W5TaAl2 intermetallic [P-4m2] by PET-OMAD-S (machine-learned potential) => bulk modulus 233 GPa
hafnium zirconium oxide (Hf3ZrO) [Pm-3m] by TPSS => formation energy -1.12 eV per atom
magnesium copper phosphide (MgCuP) [P4/nmm] by vdW-DF2 => formation energy -0.37 eV per atom
CaO3 [Aea2], +1.5% biaxial strain in the (001) plane, other dimensions held by HSE => calculated smallest direct gap 4.647 eV
Li3Ti3Ir3SnSi2 [Imm2], ε_biax = +2.25% in the (100) plane, all other strains zero by GGA-PBEsol => lowest optical phonon at the zone centre (negative if imaginary) 93.81 cm⁻¹
HInSe2 [R3m] by rMGGAC => mean electron effective mass 0.22 electron masses
potassium titanium niobium oxide (K2TiNbO6) [Fm-3m] by SCAN => volume 12.6 Å³ per atom
cesium lanthanum oxide (CsLaO2) [P6_3/mmc] by HSE => density 5.986 g/cm³, mean distance to the nearest neighbour 2.636 Å, lattice constant a 3.760 Å, lattice constant c 13.77 Å, mean distance from the Cs site to its 6 nearest neighbours 3.139 Å
bismuth tungsten oxide (Bi2WO6) [Aea2] by r2SCAN+SOC => volume 14.0 Å³ per atom [measured: Bi2WO6 (Pca21): volume = 13.55 Å³/atom (diffraction)]
indium aluminum nitride (InAlN2) [R-3m], at 3 GPa by r2SCAN0 => calculated smallest direct gap 4.824 eV [measured: Al0.5In0.5N (alloy, wurtzite, P63mc): optical gap = 2.56 eV (film, sputtered on sapphire, degenerate n-type 10^20-10^21 cm-3, Burstein-Moss shifted)]
Lu2HfZrN2O4 [C2] by r2SCAN+D3(BJ) (remark: without LO-TO splitting) => highest zone-center phonon frequency 853 cm⁻¹
YTlSSe [P-6m2] by r²SCAN => mean electron effective mass 0.51 electron masses
2H-BaNiO3 [P63/mmc], -1% uniaxial strain along [0001] by r2SCAN+rVV10 => calculated smallest direct gap 1.687 eV
D03 Fe3Ge, -1.2% uniaxial strain parallel to [111] by optB88-vdW => volume 11.6 Å³ per atom [measured: unstrained Fe3Ge (P63/mmc): volume = 12.21 Å³/atom (diffraction)]
Zr4GeSi [I422], -1.5% (100) biaxial strain by HISS => lowest optical phonon at the zone centre (negative if imaginary) 144.2 cm⁻¹
In2C3N6 [C2/m], +1.5% uniaxial strain along [100] by evGW0@PBEsol => calculated band gap 2.66 eV